| Crystal | Symmetry | System | experiment | Method | Remark | Highest-frequency Γ mode without LO–TO splitting [cm^-1] |
|---|---|---|---|---|---|---|
| corundum V2O3 | R-3c | - | - | r2SCAN | doubtful; without LO-TO splitting | 570 |
| PtAu4 | I4/m | +1.5% biaxial strain in the (100) plane | - | EAM (force field) | without LO-TO splitting | 128 |
| Cr3N2 | R-3m, no. 166 | -2.4% uniaxial strain parallel to [1-100] | - | MACE-MPA-0 (machine-learned potential) | without LO-TO splitting | 472 |
| ZnO | P63mc, no. 186 | biaxially strained by -0.5% in the (11-20) plane | - | PBEsol | without LO-TO splitting | 544 |
| Ba4As2HBr | R-3m, no. 166 | - | - | r2SCAN | without LO-TO splitting | 596 |
| BaZnO2 | Cmcm, no. 63 | at 8 gigapascals | - | PET-OMat-S (machine-learned potential) | without LO-TO splitting | 662 |
| Mg2ZnN2 | I4/mmm | - | - | PBEsol | without LO-TO splitting | 721 |
| 2H-SnS2 | P-3m1, no. 164 | - | highest zone-centre phonon 339 cm⁻¹ (single crystal, room-temperature far-infrared reflectivity) | rev-vdW-DF2 | without LO-TO splitting | 328 |
| Co2HfSi2 | I4/mmm, no. 139 | biaxially strained by +1.5% in the (100) plane | - | PBEsol | without LO-TO splitting | 511 |
| Ba4SeTe3 | Pmmm, no. 47 | biaxially strained by -0.8% in the (001) plane | - | PBEsol | without LO-TO splitting | 121 |
| InAlB2P4 | Pmm2, no. 25 | at 5 gigapascals | - | LDA | without LO-TO splitting | 685 |
| Sc2ZnAl | P4/mmm, no. 123 | - | - | HSE06 | without LO-TO splitting | 278 |
| Mg4IrAgSn2 | P-6m2 | - | - | PBEsol | without LO-TO splitting | 298 |
| HfTiC | Fmmm, no. 69 | - | - | PBEsol | without LO-TO splitting | 534 |
| Ca2Co4B4ON | Cmmm, no. 65 | - | - | PBEsol | without LO-TO splitting | 1202 |
| Ag2ZnGeTe4 | I-4, no. 82 | - | - | PBEsol | without LO-TO splitting | 212 |
| Nb4B2SnSe | P-6m2, no. 187 | constrained to the Nb4B2SnS lattice | - | MACE-MPA-0 (machine-learned potential) | without LO-TO splitting | 471 |
| Ba2LuSbO6 | Fm-3m | - | - | PBEsol | without LO-TO splitting | 756 |
| LiZn2GaSe4 | I-42m, no. 121 | - | - | r2SCAN | without LO-TO splitting | 362 |
| Sr4N2HBr | R-3m | - | - | optB88-vdW | without LO-TO splitting | 771 |
| TiPtHg | P4/nmm, no. 129 | - | - | HISS | without LO-TO splitting | 272 |
| In4AlPAs4 | Imm2, no. 44 | - | - | HSE06 | without LO-TO splitting | 357 |
| In2GaF5 | I4mm | +2% uniaxial strain along [110], other dimensions held | - | rVV10 | without LO-TO splitting | 557 |
| KIrSe2 | P-3m1, no. 164 | - | - | optB88-vdW | without LO-TO splitting | 208 |
| HfScCu | P4/nmm | - | - | MACE-MPA-0 (machine-learned potential) | without LO-TO splitting | 149 |
| RbAgO2 | Pmmm, no. 47 | - | - | HSE06 | without LO-TO splitting | 590 |
| LiSrZnF6 | P312, no. 149 | biaxially strained by +1.5% in the (0001) plane | - | WC | without LO-TO splitting | 440 |
| TiHf2O6 | P-31m, no. 162 | - | - | SevenNet-0 (machine-learned potential) | without LO-TO splitting | 682 |
| thortveitite-type In2Si2O7 | - | -1.6% uniaxial strain parallel to [010] | unstrained In2Si2O7 (C2/m): highest zone-centre phonon 1175 cm⁻¹ (infrared spectroscopy) | PBEsol | without LO-TO splitting | 1118 |
| Sn3ZnO4 | Amm2, no. 38 | biaxially strained by -2% in the (001) plane | - | HSE06+D3 | without LO-TO splitting | 566 |
| LiAgPb2Cl6 | R3, no. 146 | - | - | r2SCAN | without LO-TO splitting | 226 |
| K2CaZnF6 | Fm-3m, no. 225 | - | - | r2SCAN | without LO-TO splitting | 525 |